{"formula": "V₇Ni", "sg": "I4/mmm", "xc": "GGA-PBEsol", "atomic volume [Å³/atom]": 12.6}
{"formula": "CoRuNi₄Zn₂C₂", "sg": "I4/mmm", "xc": "rMS-RPBEl", "atomic volume [Å³/atom]": 10.8}
{"formula": "SrPdAl", "sg": "P6̄2m", "xc": "r²SCAN", "atomic volume [Å³/atom]": 22.4}
{"formula": "CrB-type niobium monoboride", "case": "+2% uniaxial deformation along [100]", "xc": "r²SCAN", "atomic volume [Å³/atom]": 11.5, "expt.": "unstrained NbB (Cmcm): volume 11.39 Å³/atom (diffraction)"}
{"formula": "beta-aluminium titanate", "case": "-1% uniaxial deformation along [001]", "xc": "r²SCAN", "atomic volume [Å³/atom]": 10.1}
{"formula": "C₆H₁₅Cl₃CuN₂O", "sg": "Pna2₁", "case": "P = 1.5 GPa", "xc": "rVV10", "atomic volume [Å³/atom]": 9.0, "expt.": "C6H15Cl3CuN2O (Pna21) at ambient pressure: volume 9.76 Å³/atom (93 K, diffraction)"}
{"formula": "Y₉ZnGa₂", "sg": "Cmmm", "xc": "GGA-PBEsol", "atomic volume [Å³/atom]": 26.6}
{"formula": "Mo3WSe8", "sg": "P-6m2", "xc": "r²SCAN+D3(BJ)", "atomic volume [Å³/atom]": 20.6}